compound & symmetry & case & experiment & functional & result \\
\hline
ordered Ba₀.₅Sr₀.₅ZrO₃ & Amm2 & (001) in-plane biaxial strain of +4.5% & - & DFT-PBEsol & length of lattice vector a 8.692 angstrom; b-axis lattice constant 6.148 angstrom; lattice constant c 5.708 angstrom; ρ_calc 5.481 g/cc; avg. NN distance rNN 2.257 angstrom; smallest first-neighbour distance of zirconium 2.094 angstrom \\
BAs & P6₃/mmc & (0001) in-plane biaxial strain of +3% & unstrained BAs (F-43m): density = 5.22 g/cm³ & rev-vdW-DF2 & length of lattice vector a 3.491 angstrom; lattice constant c 7.319 angstrom; ρ_calc 3.687 g/cc; avg. NN distance rNN 2.015 angstrom; smallest first-neighbour distance of boron 2.015 angstrom; longest B bond length in the first coordination shell 2.015 angstrom \\
ordered Ga₀.₆Al₀.₄As₀.₂Sb₀.₈ & Cm & (001) in-plane biaxial strain of -1% & - & DFT-PBEsol & length of lattice vector a 14.02 angstrom; b-axis lattice constant 4.240 angstrom; lattice constant c 10.47 angstrom; ρ_calc 5.026 g/cc; avg. NN distance rNN 2.566 angstrom; smallest first-neighbour distance of arsenic 2.457 angstrom \\
Y₃Si₆N₁₁ & P4bm & - & - & DFT-PBEsol & length of lattice vector a 9.889 angstrom; lattice constant c 4.847 angstrom; ρ_calc 4.128 g/cc; avg. NN distance rNN 1.813 angstrom \\
Au2O3 & Fdd2 & - & a = 10.52, b = 12.827, c = 3.838 Å (diffraction, on the paper's own axes), density = 10.61 g/cm³ & DFT-PBEsol & length of lattice vector a 10.47 angstrom; b-axis lattice constant 12.81 angstrom; lattice constant c 3.910 angstrom; ρ_calc 11.19 g/cc; avg. NN distance rNN 1.979 angstrom; smallest first-neighbour distance of gold 1.959 angstrom \\
Ho3NiAl10 & Pmmm & - & - & DFT-PBE & length of lattice vector a 4.022 angstrom; b-axis lattice constant 4.271 angstrom; lattice constant c 15.97 angstrom \\
ordered In₀.₂₅Ga₀.₇₅Sb & P3m1 & (0001) in-plane biaxial strain of -1.5% & - & DFT-PBEsol & length of lattice vector a 4.316 angstrom; lattice constant c 14.56 angstrom; ρ_calc 5.734 g/cc; avg. NN distance rNN 2.656 angstrom; smallest first-neighbour distance of gallium 2.642 angstrom; longest Ga bond length in the first coordination shell 2.657 angstrom \\
PbSi4C5 & R3m & - & - & DFT-PBE & length of lattice vector a 3.213 angstrom; lattice constant c 40.01 angstrom; ρ_calc 5.287 g/cc; avg. NN distance rNN 1.915 angstrom; smallest first-neighbour distance of silicon 1.842 angstrom; longest Si bond length in the first coordination shell 1.955 angstrom \\
Zr₂LaKO₆ & P4/mmm & - & - & DFT-PBE & length of lattice vector a 4.140 angstrom; lattice constant c 8.375 angstrom; ρ_calc 5.280 g/cc; avg. NN distance rNN 2.239 angstrom \\
1T-RhTe₂ & - & - & a = 3.92, c = 5.41 Å (CdI2 type, high-temperature), density = 8.26 g/cm³ (X-ray density) & PBE+D3(BJ) & length of lattice vector a 3.910 angstrom; lattice constant c 5.265 angstrom; ρ_calc 8.530 g/cc; avg. NN distance rNN 2.646 angstrom \\
LaYSc2O6 & P-3m1 & - & - & DFT-PBEsol & length of lattice vector a 3.644 angstrom; lattice constant c 12.20 angstrom; ρ_calc 4.898 g/cc; avg. NN distance rNN 2.102 angstrom; smallest first-neighbour distance of oxygen 2.012 angstrom; longest O bond length in the first coordination shell 2.104 angstrom \\
α-BiB₃O₆ & - & (100) in-plane biaxial strain of +0.75% & BiB3O6 (monoclinic, C2): a = 7.116, b = 4.993, c = 6.508 Å (crystal structure from earlier work, on the paper's own axes); unstrained BiB3O6 (C2): density = 4.9 g/cm³ & DFT-PBE & length of lattice vector a 6.846 angstrom; lattice constant c 6.747 angstrom; ρ_calc 4.466 g/cc; avg. NN distance rNN 1.457 angstrom; smallest first-neighbour distance of boron 1.345 angstrom; longest B bond length in the first coordination shell 1.507 angstrom \\
ordered Ge₀.₅Si₂.₅N₄ & Pm & (100) in-plane biaxial strain of -0.75% & - & DFT (LDA) & length of lattice vector a 7.660 angstrom; b-axis lattice constant 2.902 angstrom; lattice constant c 7.606 angstrom; ρ_calc 3.668 g/cc; avg. NN distance rNN 1.729 angstrom; smallest first-neighbour distance of germanium 1.783 angstrom \\
Sn₃In₅Au₃Sb & Amm2 & (001) in-plane biaxial strain of -0.75% & - & DFT-PBEsol & length of lattice vector a 4.604 angstrom; b-axis lattice constant 9.692 angstrom; lattice constant c 13.67 angstrom; ρ_calc 8.943 g/cc; avg. NN distance rNN 2.848 angstrom; smallest first-neighbour distance of antimony 3.055 angstrom \\
RhMnSr₃O₆ & C2/c & - & - & PBE+U & length of lattice vector a 9.389 angstrom; b-axis lattice constant 9.714 angstrom; lattice constant c 6.703 angstrom; cell angle beta (conventional cell) 93.00 degrees \\
Sn₅Cu₆ & C2/c & (001) in-plane biaxial strain of +1% & Sn5Cu6 (C2/c): a = 11.022, b = 7.282, c = 9.827 Å (on the paper's own axes); unstrained Sn5Cu6 (phase not stated): density = 8.3 g/cm³ (296 K) & DFT-PBEsol & length of lattice vector a 11.00 angstrom; b-axis lattice constant 7.333 angstrom; lattice constant c 9.708 angstrom; ρ_calc 8.368 g/cc; avg. NN distance rNN 2.591 angstrom; smallest first-neighbour distance of tin 2.632 angstrom \\
Pb3V2O7 & Ccce & - & - & PBE+U & length of lattice vector a 5.632 angstrom; b-axis lattice constant 21.34 angstrom; lattice constant c 5.632 angstrom \\
Na₅PF₂ & P4/mmm & under an applied pressure of 6 GPa & - & r²SCAN+D3(BJ) & length of lattice vector a 4.326 angstrom; lattice constant c 6.879 angstrom; ρ_calc 2.373 g/cc; avg. NN distance rNN 2.262 angstrom; smallest first-neighbour distance of sodium 2.169 angstrom; longest Na bond length in the first coordination shell 2.194 angstrom \\
SnReSe4 & P-6m2 & - & - & rev-vdW-DF2 & length of lattice vector a 3.585 angstrom; lattice constant c 12.38 angstrom; ρ_calc 7.481 g/cc; avg. NN distance rNN 2.649 angstrom; smallest first-neighbour distance of rhenium 2.566 angstrom; longest Re bond length in the first coordination shell 2.566 angstrom \\
InGaSb2 & P3m1 & - & - & DFT (LDA) & length of lattice vector a 4.435 angstrom; lattice constant c 21.68 angstrom; ρ_calc 5.773 g/cc; avg. NN distance rNN 2.680 angstrom \\
Cd₂Zn₃MgO₆ & Cm & (100) in-plane biaxial strain of -2% & - & DFT-PBE & length of lattice vector a 12.75 angstrom; b-axis lattice constant 3.328 angstrom; lattice constant c 7.870 angstrom; ρ_calc 5.539 g/cc; avg. NN distance rNN 2.024 angstrom; smallest first-neighbour distance of cadmium 2.194 angstrom \\
MoFeCa₂As₄ & P4̄m2 & under an applied pressure of 6 GPa & - & DFT-PBE & length of lattice vector a 3.813 angstrom; lattice constant c 10.36 angstrom; ρ_calc 5.861 g/cc; avg. NN distance rNN 2.669 angstrom; mean first-shell distance ⟨R⟩ for the As site 2.729 angstrom \\
TiO₂ & P3₂21 & uniaxial strain ε = +1.6% along [11̄00] & unstrained TiO2 (phase not stated): density = 4.2 g/cm³ (300 K) & DFT (r2SCAN) & length of lattice vector a 5.783 angstrom; lattice constant c 6.235 angstrom; ρ_calc 2.226 g/cc; avg. NN distance rNN 1.812 angstrom; smallest first-neighbour distance of titanium 1.810 angstrom; longest Ti bond length in the first coordination shell 1.815 angstrom \\
CuBa & P6₃/mmc & - & a = 4.499, c = 16.25 Å & DFT-PBE & length of lattice vector a 4.494 angstrom; lattice constant c 16.65 angstrom; ρ_calc 4.581 g/cc; avg. NN distance rNN 2.965 angstrom; smallest first-neighbour distance of barium 3.335 angstrom; longest Ba bond length in the first coordination shell 3.335 angstrom \\